DFT results

| compound | symmetry | case | functional | remark | volume [Å³ per atom] | measured |
|---|---|---|---|---|---|---|
| Ga7P6Sb | R3m | - | GFN1-xTB (tight binding) | - | 23.3 | - |
| Ba₂Ag₄Sn₃As | #115 | - | PET-OMAD-S (machine-learned potential) | - | 25.1 | - |
| AgAlO₂ | #122 | - | r2SCAN+rVV10 | - | 12.5 | AgAlO2 (P63/mmc): volume 11.09 Å³/atom (diffraction) |
| MgLa₂CoAg | #123 | - | r2SCAN | - | 26.6 | - |
| PdNS₂F₆ | #65 | - | rev-vdW-DF2 | - | 14.6 | - |
| Cr2VWN4 | P3m1 | - | PBEsol | - | 10.1 | - |
| ordered W₀.₅Mo₀.₅VSe₄ | #8 | biaxial ε_∥ = -0.8%, (100) plane | r2SCAN+D3(BJ) | - | 19.8 | - |
| Ti₃Pd₂PtIn₃ | #189 | uniaxial strain ∥ [0001]: +2.4% | HSE06 | doubtful | 17.8 | - |